Calculated properties

Calculations on BaIr2B2 [I4/mmm, #139] with r2SCAN yield a magnetic moment per atom of 0.00 μ_B/atom.

Calculations on MgGaSbTe [P3m1, #156] with r2SCAN+rVV10 yield a mass of tellurium liberated in step 1 relative to initial sample mass of 37.2 %.

Calculations on LaNbO4 [I41/a, #88] with PBE yield a cell volume per atom of 14.4 Å3/atom. In the lab, LaNbO4 (C2/c) shows a volume of 13.95 Å³/atom (diffraction).

Calculations on Zn2P2Se6 [P-1, #2] with r2SCAN+rVV10 yield a magnetic moment per atom of 0.00 μ_B/atom.

With r2SCAN+U+rVV10, we obtain for Sr2VO3Cl [Pmmn] a formation energy from the elements of -2.92 eV/atom.

Calculations on Mg2In2S5 [P-3m1, #164] with HSE06 yield a calculated band gap Eg of 2.16 eV.

Calculations on Sc3CoC4 [Immm] with PBE yield a density of 4.51 g/cm³, an energy relative to competing phases of -67 meV/atom, a cohesive energy of 6.56 eV/atom and a DOS at the Fermi level of 0.41 per eV per atom.

Calculations on Al3AsO6 [P-3] with r2SCAN+rVV10 yield a density of 4.03 g/cm³, an energy relative to competing phases of 16 meV/atom and a cohesive energy of 5.98 eV/atom.

Calculations on FrTlY2Te4 [P2/m] with r2SCAN+rVV10 yield a cell volume per atom of 37.3 Å3/atom.

With r2SCAN, we obtain for LiAgMg2F6 [Immm, #71] a magnetic moment per atom of 0.00 μ_B/atom.

With r2SCAN, we obtain for TaVRe [I4mm, #107] a magnetic moment per atom of 0.00 μ_B/atom.

Calculations on Cs3CrO4F [I4/mcm, #140] with PBE yield a density of 4.25 g/cm³, an energy relative to competing phases of 1 meV/atom and a cohesive energy of 4.40 eV/atom.

With r2SCAN+U, we obtain for Tl2FePdF6 [P4/mmm, #123] a cell volume per atom of 15.3 Å3/atom.

With r2SCAN+U, we obtain for TlSr2MnO5 [P4/mmm, #123] a cell volume per atom of 13.8 Å3/atom.

Calculations on EuS3 [Aea2, #41] with r2SCAN+rVV10 yield a cell volume per atom of 23.0 Å3/atom.

Calculations on Fe2CoAs [F-43m] with r2SCAN yield a density of 8.77 g/cm³, an energy relative to competing phases of 167 meV/atom, a cohesive energy of 4.25 eV/atom and a DOS at the Fermi level of 0.34 per eV per atom.

With PBE, we obtain for Ni2Mn3F10 [C2/m] a largest local moment of 4.12 μ_B, a μ_0M_s of 0.69 T and an energy change from FM to the most stable non-FM ordering of -106 meV per magnetic atom.

Calculations on KLiTe [P4/nmm] with HSE06 yield a calculated band gap Eg of 3.28 eV.

Calculations on YP3O9 [C2221, #20] with an optimally tuned hybrid with spin-orbit coupling yield a calculated band gap Eg of 9.83 eV.

With rev-vdW-DF2, we obtain for Tl2S [P31m] a magnetic moment per atom of 0.00 μ_B/atom.

Calculations on Na2LiBe3As3 [R3m, #160] with r2SCAN+rVV10 yield a density of 3.12 g/cm³, an energy relative to competing phases of 34 meV/atom and a cohesive energy of 3.26 eV/atom.

Calculations on Cs2NaAlBi2 [Ibam] with r2SCAN+rVV10 yield a cell volume per atom of 38.5 Å3/atom.

With r2SCAN+U, we obtain for Li2Ni2TeO6 [Cm, #8] a cell volume per atom of 11.0 Å3/atom.

Calculations on LuTiSn [I4/mmm] with r2SCAN yield a magnetic moment per atom of 0.60 μ_B/atom.